r2SCANh predicts that rock-salt RbI (Fm-3m) (on the r2SCAN+rVV10 structure) has a calculated band gap of 5.09 eV. In the lab, it shows a band gap of 5.8 eV.
DD-RSH-CAM with spin-orbit coupling predicts that NaScSe2O6 (Pnma) (on the r2SCAN structure) has a calculated band gap of 7.14 eV. Measurements on it find an optical gap of 5.5 eV (298 K, UV-vis diffuse reflectance).
RPBE predicts that KInTe2O6 (Pnma) has a calculated band gap of 2.88 eV.
LC-ωPBE gives cubic Rb2TeBr6 (on the r2SCAN+rVV10 structure) a calculated band gap of 6.49 eV. In experiments on it, the optical gap is 2.07 eV (powder, UV-visible absorption edge).
G0W0 from HSE06 gives monoclinic Sm2O3 (on the r2SCAN structure) (remark: 4f levels left out) a calculated band gap of 6.27 eV. Experimentally, Sm2O3 (B-form, C2/m) has an optical gap of 5.04 eV (film, 298 K, UV absorption edge).
CAM-B3LYP gives Y2Mo4O15 (P21/c) (on the r2SCAN structure) a calculated band gap of 7.96 eV. As measured, it has a band gap of 3.5 eV (monoclinic, powder, UV-vis diffuse reflectance).
LC-ωPBE predicts that zinc-blende CuCl (F-43m) (on the r2SCAN structure) has a calculated band gap of 7.57 eV. In the lab, it shows a band gap of 3.4 eV (sphalerite, 4.2 K, direct).
CAM-B3LYP predicts that zinc-blende AlAs (on the r2SCAN structure) has a calculated band gap of 4.82 eV. Measurements on it find a band gap of 2.15 eV (zincblende, 300 K, indirect).
revPBE+D3 predicts that 1T-TiTe2 has a calculated band gap of 0.00 eV. Experiment gives it a band gap of 0 eV (metallic, no gap).
HSE06, corrected for spin-orbit coupling gives tetragonal Na3SbS4 (P-421c) a calculated band gap of 3.16 eV.
B3LYP predicts that half-Heusler SnPtTi has a calculated band gap of 1.77 eV.
optB88-vdW predicts that Li2B4O7 (I41cd) has a calculated band gap of 6.06 eV. When it is measured, the optical gap is 7.3 eV (absorption edge).
G0W0 from r2SCAN gives Ba5Ta4O15 (P-3m1) (on the r2SCAN structure) a calculated band gap of 5.09 eV. In the lab, it shows a band gap of 3.98 eV (powder, UV-vis diffuse reflectance).
r2SCAN0 gives HgCl (I4/mmm) a calculated band gap of 4.70 eV. In the lab, it shows a band gap of 3.5 eV.
BEEF-vdW gives K3SmGa3B12S12I (P6322) (remark: 4f levels left out) a calculated band gap of 2.53 eV. Measurements on K3SmGa3B12S12I (P6322) find an optical gap of 2.35 eV (diffuse reflectance).
B3LYP gives CuPbAsS3 (Pmn2_1) (on the r2SCAN structure) a calculated band gap of 2.09 eV. As measured, CuPbAsS3 (Pmn21) has a band gap of 1.31 eV (orthorhombic).
RPBE predicts that TaYSr2O6 (P2_1/c) has a calculated band gap of 3.89 eV. In the lab, it shows an optical gap of 4.7 eV (at room temperature, from the onset of optical absorption).
revPBE gives V2Ba2Te2O11 (P2_1/m) a calculated band gap of 3.30 eV.
PBE gives α-Bi2O5Se (Aem2) a calculated band gap of 2.92 eV.
r2SCAN+D3 gives InNaTe2 (I4/mcm) a calculated band gap of 0.97 eV.
HLE17 gives Nd2Te3 (Pnma) (on the r2SCAN+rVV10 structure) (remark: 4f levels left out) a calculated band gap of 0.42 eV. In the lab, Nd2Te3 (phase not stated) shows a band gap of 0.8 eV.
G0W0 from r2SCAN gives In2Li2GeSe6 (Cc) (on the r2SCAN+rVV10 structure) a calculated band gap of 2.75 eV. In experiments on it, the band gap is 2.3 eV.
r2SCANh gives wurtzite BeO (on the r2SCAN structure) a calculated band gap of 9.48 eV. Experimentally, it has a band gap of 10.4 eV.
G0W0 from r2SCAN gives NaGe3P3 (Pmc2_1) (on the r2SCAN structure) a calculated band gap of 2.05 eV. Experiment gives it a band gap of 2.06 eV (powder, diffuse reflectance).
DD-r2SCANH with spin-orbit coupling gives Ba2B6O9(OH)4 (P21) (on the r2SCAN structure) a calculated band gap of 9.37 eV.
r2SCAN with spin-orbit coupling predicts that RhSb3 (Im-3) (on the HSE06 structure) has a calculated band gap of 0.00 eV.
r2SCAN0 predicts that stibiocolumbite (NbSbO4) has a calculated band gap of 4.77 eV. In experiments on it, the band gap is 3.12 eV (powder).
GLLB-SC predicts that KInS2 (C2/c) (on the r2SCAN+rVV10 structure) has a calculated band gap of 4.19 eV.
HSE06 predicts that ThOS (P4/nmm) (on the r2SCAN structure) has a calculated band gap of 2.05 eV. In experiments on it, the optical gap is 2.22 eV (at an unstated temperature, by optical absorption, on a single crystal).
HSE06 predicts that alpha-Bi2Mg3 (P-3m1) has a calculated band gap of 0.20 eV. In the lab, Bi2Mg3 (amorphous) shows an optical gap of 0.15 eV (film, possibly lowered by composition fluctuations, optical measurements).
revPBE predicts that tetragonal BiOCl (remark: it relaxed far from the starting structure) has a calculated band gap of 2.75 eV. Measurements on it find a band gap of 3.4 eV (optical gap).
r2SCAN0 gives CdEr2S4 (Fd-3m) (on the r2SCAN structure) (remark: 4f levels left out) a calculated band gap of 3.07 eV. As measured, it has a band gap of 1.8 eV (spinel).